Computed values

Within DFT-r2SCAN, Au (gold) (under 3 GPa) is found to have a volume of 17.5 Å³ per atom. Experimentally, Au (Fm-3m) at ambient pressure has a volume of 16.96 Å³/atom (diffraction).
Within PET-OMat-S (machine-learned potential), MoVC in P3m1 is found to have a volume of 11.8 Å³ per atom.
CaZn2P2 in P-3m1 (at 10 GPa) was studied in DFT-PBEsol, where its volume equals 16.7 Å³ per atom. Experimentally, CaZn2P2 (P-3m1) at ambient pressure has a volume of 19.31 Å³/atom (diffraction).
Within DFT-PBEsol, beta-cristobalite SiO2 in I-42d (+2% uniaxial strain along [001]) is found to have a volume of 15.4 Å³ per atom. When unstrained SiO2 (P3221) is measured, the volume is 12.56 Å³/atom (diffraction).
NaCl-type indium(II) telluride (-1% equibiaxial strain in (111)) was studied in DFT-r2SCAN, where its volume equals 29.9 Å³ per atom. Measurements on unstrained InTe (Fm-3m) find a volume of 29.22 Å³/atom (diffraction).
Within DFT-PBEsol, RuIr in R-3m is found to have a volume of 13.7 Å³ per atom.
NaLi2Sb in Fm-3m was studied in DFT-r2SCAN, where its volume equals 19.7 Å³ per atom.
Within DFT-PBE, VWN2 in Imm2 is found to have a volume of 9.5 Å³ per atom.
Within DFT-r2SCAN, fluoroperovskite caesium calcium fluoride is found to have a volume of 18.5 Å³ per atom.
zinc-blende CdTe in F-43m was studied in bond-order (force field), where its volume equals 34.1 Å³ per atom. Measurements on it find a volume of 34.01 Å³/atom (diffraction).
LiBGeO4 in I-4 (-0.8% biaxial strain in the (001) plane) was studied in PET-OMat-S (machine-learned potential), where its volume equals 10.3 Å³ per atom. When unstrained LiBGeO4 (I-4) is measured, the volume is 9.99 Å³/atom (diffraction).
Within revPBE, VNbN2 in P-6m2 is found to have a volume of 9.9 Å³ per atom.
TaTiC in R3m was studied in DFT-PBEsol, where its volume equals 13.3 Å³ per atom.
CaMg7Ge4 in P-43m was studied in PET-OMAD-S (machine-learned potential), where its volume equals 22.4 Å³ per atom.
RbYTe2 in R-3m was studied in DFT (LDA), where its volume equals 34.7 Å³ per atom.
ScInAl2N4 in R3m was studied in PET-MAD-S 1.6 (machine-learned potential), where its volume equals 10.1 Å³ per atom.
Within DFT-PBEsol, TaWMoP3 in P3m1 is found to have a volume of 14.6 Å³ per atom.
cubic cadmium(II) selenide in F-43m was studied in rSCAN, where its volume equals 28.7 Å³ per atom. Measurements on CdSe (P63mc) find a volume of 28.05 Å³/atom (diffraction).
WIr2Al in P4/mmm was studied in DFT-r2SCAN, where its volume equals 14.1 Å³ per atom.
ordered Hf0.5Zr0.5C in I4_1/amd was studied in DFT (LDA), where its volume equals 12.2 Å³ per atom.
ordered W0.5Mo0.5 in P4/nmm was studied in PET-OMat-S (machine-learned potential), where its volume equals 16.0 Å³ per atom.
Within PET-MAD-S 1.6 (machine-learned potential), B1 sodium bromide (-1.5% equibiaxial strain in (110)) is found to have a volume of 25.8 Å³ per atom. In the lab, unstrained NaBr (Fm-3m) shows a volume of 26.65 Å³/atom (305 K, diffraction).
MgGeN2 (magnesium germanium nitride) in R-3m was studied in SevenNet-l3i5 (machine-learned potential), where its volume equals 9.8 Å³ per atom.
Within DFT-r2SCAN, SiGe in P-3m1 (+1% biaxial strain in the (0001) plane) is found to have a volume of 21.7 Å³ per atom.